{"compound": "KInO2", "space_group": "R-3m", "system": "neutral Li interstitial, vs. pure elements, 28 atoms/cell", "method": "MS0", "remark": "doubtful: it includes the strain energy of another functional's geometry", "defect formation energy [eV]": 1.42}
{"compound": "Ba2Pt4Ga3Sb", "space_group": "C222", "system": "Sr substitutional on Ba, 1 of 6 replaced", "method": "r2SCAN+D3(BJ)-ATM", "energy of substitution [eV]": -0.12}
{"compound": "Sr3IrO6", "space_group": "R-3", "system": "N substitutional on O (site 1 of 2), 1 of 24 replaced", "method": "DFT (PBEsol)", "remark": "not the ground state", "calculated electronic gap between occupied and empty levels [eV]": 0.076}
{"compound": "Sr2Bi3", "space_group": "Pnna", "method": "DFT (r2SCAN)", "mean atomic volume [Å^3/atom]": 35.7, "lab value": "volume 35.03 Å³/atom (diffraction)"}